Computed values

Nb₂W₂Mo in Cm, no. 8 / TPSS / DOS within ~0.2 eV of EF 0.509 states/eV per atom
HfSi₅N₈ in Pm, no. 6 / HSE06@PBE / calculated bandgap energy 4.36 eV
CsCl-type LaHg, biaxial ε∥ = -1.5%, (001) plane / r2SCAN meta-GGA / calculated bandgap energy 0.00 eV
Sn₄S₅Se₃ in P3m1, no. 156, biaxial ε∥ = +1.6%, (0001) plane / PBE+D3(BJ) / strain energy Es 4.803 meV/atom / average in-plane stress (σxx + σyy)/2 (tensile > 0) 2.013 GPa
Hf₂TiVO₈ in P-42m, no. 111 / MACE-MPA-0 (machine-learned potential) / frequency of the lowest Γ-point optical mode (negative values denote imaginary frequencies) -47.58 cm^-1
MoN in P6₃/mmc, no. 194, uniaxially strained by -0.8% along [0001] / DFT (PBEsol) / DOS within ~0.2 eV of EF 0.377 states/eV per atom / strain energy Es 1.561 meV/atom / uniaxial stress (tension positive) -5.929 GPa
SiO₂ in P6₂22, no. 180 / r2SCAN+D3(BJ) / energy per atom referenced to the P6322 structure -11.76 meV/atom
La₂AlAs₃ in P-6m2, no. 187, under 2 GPa pressure / DFT (PBE) / calculated bandgap energy 0.00 eV
Sr2SbTaO6 in I4/m, on the lattice of Ca2SbTaO6 / HSE06@PBE / calculated bandgap energy 2.72 eV
NiMn in P4/mmm, no. 123, keeping the NiPt lattice / r2SCAN meta-GGA / total magnetic moment per atom 2.23 μB/atom
HfTiS₄ in I-4m2, no. 119, under 5 GPa pressure / DFT (PBEsol) / volume 19.1 Å³/atom
RhSn in P213, +1% uniaxial strain along [110] / r2SCAN meta-GGA / volume 17.2 Å³/atom; vs experiment: unstrained RhSn (P213): volume = 16.90 Å³/atom (diffraction)